{"compound": "orthorhombic Al8Cu2Ni5Ir", "space_group": "Cmmm", "system": "+1% (001) biaxial strain", "method": "SevenNet-l3i5 (machine-learned potential)", "volume [Å^3/atom]": 13}
{"compound": "monoclinic Nb2TaAsO10", "space_group": "Pm", "system": "uniaxial [010] strain of -2%", "method": "PET-OMAD-S (machine-learned potential)", "volume [Å^3/atom]": 13}
{"compound": "trigonal SnTiS4", "space_group": "P-3m1", "method": "PBE+D3(BJ)", "volume [Å^3/atom]": 20}
{"compound": "In3GaO6", "space_group": "R3", "system": "+2.4% biaxial strain in the (0001) plane", "method": "PET-OMAD-S (machine-learned potential)", "volume [Å^3/atom]": 12}
{"compound": "monoclinic ordered Si0.25Ge1.75Mo", "space_group": "Pm", "method": "PET-OMAD-S (machine-learned potential)", "volume [Å^3/atom]": 15}
{"compound": "rhombohedral Al2YLaO6", "space_group": "R32", "method": "PBEsol", "volume [Å^3/atom]": 10}
{"compound": "orthorhombic FeCrNa2O4", "space_group": "Imma", "method": "PBE+U", "volume [Å^3/atom]": 11}
{"compound": "cubic cadmium(II) chloride (CdCl2)", "space_group": "Fm-3m", "method": "PET-MAD-S 1.6+D3(BJ) (machine-learned potential)", "volume [Å^3/atom]": 23, "measured": "CdCl2 (R-3m): volume = 24.94 Å³/atom (diffraction)"}
{"compound": "hexagonal Ni13Y3B2", "space_group": "P6/mmm", "system": "+1% (0001) biaxial strain", "method": "CHGNet 0.3.0 (machine-learned potential)", "volume [Å^3/atom]": 13}
{"compound": "orthorhombic GeSi2", "space_group": "Imma", "method": "GFN1-xTB (tight binding)", "volume [Å^3/atom]": 23}
{"compound": "trigonal ordered Ga0.375Al0.625As", "space_group": "P3m1", "system": "+2.4% (11-20) biaxial strain", "method": "r²SCAN", "volume [Å^3/atom]": 24}
{"compound": "trigonal ordered MoVS3.5Te0.5", "space_group": "P3m1", "system": "-1% (0001) biaxial strain", "method": "PBE+D3(BJ)", "volume [Å^3/atom]": 17}
{"compound": "EuIn2As2", "space_group": "P63/mmc", "method": "PBEsol", "volume [Å^3/atom]": 27, "measured": "volume = 27.42 Å³/atom (90 K, diffraction)"}
{"compound": "orthorhombic AlWN2", "space_group": "Pmm2", "method": "LDA", "volume [Å^3/atom]": 9}
{"compound": "orthorhombic germanium monosulfide", "space_group": "Pnma", "method": "LDA", "volume [Å^3/atom]": 19, "measured": "volume = 20.48 Å³/atom (diffraction)"}
{"compound": "rhombohedral Zn2BeMgS4", "space_group": "R3m", "system": "uniaxial [1-100] strain of +2.4%", "method": "PET-MAD-S 1.6 (machine-learned potential)", "volume [Å^3/atom]": 19}
{"compound": "Li5TaSe5", "space_group": "C2/m", "method": "PBE", "volume [Å^3/atom]": 22}
{"compound": "monoclinic BiSbS3", "space_group": "C2", "system": "+3% (001) biaxial strain", "method": "r2SCAN+D4", "volume [Å^3/atom]": 28}
{"compound": "trigonal Cd3SeTe2", "space_group": "P3m1", "method": "PBEsol", "volume [Å^3/atom]": 32}
{"compound": "ZnGeN2", "space_group": "P21/c", "system": "-1.5% biaxial strain in the (001) plane", "method": "PBEsol", "volume [Å^3/atom]": 12, "measured": "unstrained ZnGeN2 (Pna21): volume = 11.40 Å³/atom (diffraction)"}
{"compound": "rhombohedral barium titanium oxide (BaTiO3)", "space_group": "R-3", "method": "rigid-ion Morse (force field)", "volume [Å^3/atom]": 15, "measured": "BaTiO3 (R3m): volume = 12.85 Å³/atom (diffraction)"}
{"compound": "hexagonal HfSiC2", "space_group": "P63mc", "method": "PET-OMat-S (machine-learned potential)", "volume [Å^3/atom]": 13}
{"compound": "hexagonal ZrSSe", "space_group": "P63mc", "method": "rev-vdW-DF2", "volume [Å^3/atom]": 24}
{"compound": "hexagonal zinc(II) sulfide (ZnS)", "space_group": "P63mc", "system": "-0.8% (11-20) biaxial strain", "method": "Stillinger-Weber (force field)", "volume [Å^3/atom]": 20, "measured": "unstrained ZnS (16-layer polytype, P63mc): volume = 19.78 Å³/atom (diffraction)"}